compound & space group & system & lab value & method & remark & result \\
\hline
Be4 Cd1 S3 Se2 & R3m & - & - & r²SCAN+rVV10 & - & reciprocal of the direction-averaged inverse hole effective mass 0.691 m₀ \\
epsilon-NbN & - & initial space group P63/mmc & NbN (Fm-3m): volume 10.47 Å³/atom (diffraction) & DFT-LDA & - & average volume per atom 10.7 Å3/atom \\
Pt3Cu & Cmmm & - & - & DFT (PBEsol) & - & E$_{form}$ -0.12 eV/atom \\
1T-NiTe$_2$ & P$\bar{3}$m1 & - & - & PBE+D3(BJ) & without LO-TO splitting & highest optical phonon frequency at Γ 222 cm-1 \\
Cs2CuYBr6 & Fm-3m & - & - & DFT (PBE) & without LO-TO splitting & highest optical phonon frequency at Γ 184 cm-1 \\
Cu2ZnSiO4 & P-3m1 & - & - & rigid-ion Morse (force field) & - & average volume per atom 10.8 Å3/atom \\
Br1 Cs3 I2 & C2/m & +1% (010) biaxial strain & - & DFT (PBEsol) & - & unit-cell parameter a 18.98 angstrom; cell length b 6.216 angstrom; lattice parameter c 10.96 angstrom; density ρ 4.603 g/cm³; mean nearest-neighbor separation 3.793 angstrom; min. Br–1NN distance 3.741 angstrom \\
Fe3 Li2 O8 Ta1 & C2/m & - & - & PBE+U & - & E$_{form}$ -2.26 eV/atom \\
Hf1 Se6 Ti2 & - & two-dimensional crystal, uniaxial strain of +2.4% in the sheet plane, transverse to the shortest primitive vector & - & DFT (PBEsol) & - & electron work function 5.30 eV \\
Zr2Au2In & P4/mbm & - & - & DFT (PBEsol) & - & near-Fermi-level density of states (DOS, window half-width ≈ 0.2 eV) 0.619 states/eV per atom \\
Co9 Fe1 Mn2 & P4/mmm & - & - & WC & - & total magnetic moment per atom 1.64 Bohr magnetons per atom \\
Al4 As7 Ga3 & R3m & ordered R3m structure with 43% unlike-atom pairs & - & DFT (PBE) & - & energy relative to the R3m ordering with 29% unlike pairs 0.697 meV atom⁻¹ \\
omega-Ti & - & pressurized to 8 GPa & - & rev-vdW-DF2 & - & average v$_F$ 2.470 10⁵ m/s \\
delta-WN & P$\bar{6}$m2 & uniaxial strain ε = +1% along [1$\bar{1}$00] & - & DFT (PBE) & without LO-TO splitting & highest optical phonon frequency at Γ 457 cm-1 \\
Cr1 F2 & P2$_1$/c & - & ordered moment 3.96 μB (distorted rutile, for Cr) & PBE+D3(BJ) & - & highest spin magnetic moment among all atomic sites 3.057 μ_B \\
SnSi3 & Pmn21 & - & - & SevenNet-0 (machine-learned potential) & - & average volume per atom 23.7 Å3/atom \\
In2Al3BN6 & P3m1 & - & - & DFT (PBE) & - & average volume per atom 11.6 Å3/atom \\
Al3 As7 Ga3 In1 & Cm & - & - & rSCAN & - & calculated lowest direct band-gap energy E$_{dir}$ 1.307 eV \\
C2 Si1 W1 & P3m1 & [1$\bar{1}$00], [0001] shear strain component = +4.5% & - & DFT (PBEsol) & - & mean nearest-neighbor separation 1.932 angstrom; min. Si–1NN distance 1.881 angstrom; distance from Si to its farthest first-shell neighbor 1.929 angstrom \\
C1 K6 Se1 & P$\bar{6}$m2 & pressurized to 12 GPa & - & DFT (PBEsol) & - & near-Fermi-level density of states (DOS, window half-width ≈ 0.2 eV) 0.477 states/eV per atom \\
C54 TiSi$_2$ & Fddd & -2% (001) biaxial strain & unstrained TiSi2 (Fddd): volume 14.14 Å³/atom (diffraction) & PET-OMat-S (machine-learned potential) & - & average volume per atom 13.7 Å3/atom \\
Co1 Mn1 Pd1 Pt1 & P4mm & - & - & DFT (r2SCAN) & not the ground state; doubtful: it includes the strain energy of another functional's geometry & E$_{form}$ -0.27 eV/atom \\
Ag1 Al2 Sb1 Sn2 & P$\bar{6}$m2 & - & - & PET-OMat-S (machine-learned potential) & without LO-TO splitting & highest optical phonon frequency at Γ 216 cm-1 \\
Ga1 In3 O6 & R3 & - & - & vdW-DF-cx & doubtful & reciprocal of the direction-averaged inverse hole effective mass 1.633 m₀ \\